- perovskite rubidium calcium hydride: GGA-PBEsol mean atomic volume 17.9 A^3/atom; vs experiment: volume 18.80 Å³/atom (diffraction)
- monoclinic Ga3AlAs2Sb2 (Cm): GGA-PBEsol mean atomic volume 25.7 A^3/atom
- rhombohedral YInSe2 (R3m): r²SCAN mean atomic volume 28.8 A^3/atom
- TaPd3 (Pmmn): EAM (force field) mean atomic volume 15.8 A^3/atom; vs experiment: TaPd3 (I4/mmm): volume 15.01 Å³/atom (diffraction)